Calculated properties

Ag2ZnGeS2Se2 (space group Fmm2) by DFT (r2SCAN) -> volume 23.1 Å³/atom
CaRuPtSi2 (space group I-4m2) by DFT-PBEsol -> volume 16.6 Å³/atom
Pb4Cd2S3Se3 (space group C2/m), +1.5% [010] uniaxial strain by DFT-PBEsol -> volume 25.1 Å³/atom
BaVN3 (space group Cmcm), at 16 GPa by N12 -> volume 13.3 Å³/atom
Ta2TiMo9 (space group Immm) by HSE12s -> volume 15.7 Å³/atom
CaPtN (space group P42/mmc), (110) in-plane biaxial strain of +4.5% by DFT (r2SCAN) -> volume 17.6 Å³/atom
CaScCo2Pb2 (space group P-3m1) by DFT (LDA) -> volume 19.7 Å³/atom
CGeSi6 (space group Cm) by DFT-PBEsol -> volume 17.4 Å³/atom
ZnTe by PET-OMat-S (machine-learned potential) -> volume 29.5 Å³/atom; vs measured: volume 28.22 Å³/atom (diffraction)
chalcopyrite-type CuPN2, +2.25% [110] uniaxial strain by PET-OMat-S (machine-learned potential) -> volume 9.9 Å³/atom
GaVO4 (space group F-43m) by PET-OMat-S+D3(BJ) (machine-learned potential) -> volume 23.1 Å³/atom
GeSi3 (space group P-4m2) by DFT-PBEsol -> volume 20.6 Å³/atom
KLi2As (space group Pmmn) by DFT-PBEsol -> volume 22.8 Å³/atom
K2LiAlH6 (space group Fm-3m), +0.8% biaxial strain in the (001) plane by WC -> volume 11.6 Å³/atom
blue gold (AuIn2) by DFT-PBEsol -> volume 23.4 Å³/atom; vs measured: volume 22.91 Å³/atom (diffraction)
In2ZrF6 (space group C2/m), -1% [100] uniaxial strain by r2SCAN+SOC -> volume 19.2 Å³/atom
V2CuCS2 (space group P3m1) by HSE12s -> volume 12.5 Å³/atom
TeCl3 (space group Cm) by HSE06+D3 -> volume 32.4 Å³/atom
MgHg6Se5Te2 (space group R3m), (0001) in-plane biaxial strain of -2.4% by DFT (r2SCAN) -> volume 30.0 Å³/atom
Nb2WMo (space group P4mm) by SCAN -> volume 16.5 Å³/atom
KNaMg2Si4O10F2 (space group C2/m), -3% [100] uniaxial strain by DFT (r2SCAN) -> volume 11.9 Å³/atom; vs measured: unstrained KNaMg2Si4O10F2 (C2/m): volume 12.02 Å³/atom (diffraction)
2H-InAs, (0001) in-plane biaxial strain of -1.5% by DFT-PBEsol -> volume 27.6 Å³/atom; vs measured: unstrained InAs (F-43m): volume 27.79 Å³/atom (diffraction)
TaNbWRu (space group P4mm) by DFT (r2SCAN) -> volume 16.3 Å³/atom
Na2YGaS4 (space group I-4) by DFT (r2SCAN) -> volume 26.4 Å³/atom
Mg3ZnO4 (space group P4/nmm), (001) in-plane biaxial strain of -0.75% by vdW-DF-cx -> volume 9.6 Å³/atom
Si2GeC (space group Cm) by DFT (LDA) -> volume 13.1 Å³/atom
EuGe2-type BaSi2, +2.4% [0001] uniaxial strain by WC -> volume 25.0 Å³/atom; vs measured: unstrained BaSi2 (P-3m1): volume 25.20 Å³/atom (diffraction)
HIrS2 (space group P3m1) by DFT-PBEsol -> volume 15.0 Å³/atom
B2 RuZr by DFT-PBEsol -> volume 16.9 Å³/atom; vs measured: volume 17.21 Å³/atom (diffraction)
IrPTe (space group P213) by PET-OMAD-S (machine-learned potential) -> volume 18.3 Å³/atom
CaAl2Se4 (space group I-4) by hybrid DFT (HSE06) -> volume 27.0 Å³/atom
Au4Si (space group I-42m), -4.5% [110] uniaxial strain by hybrid DFT (HSE06) -> volume 17.8 Å³/atom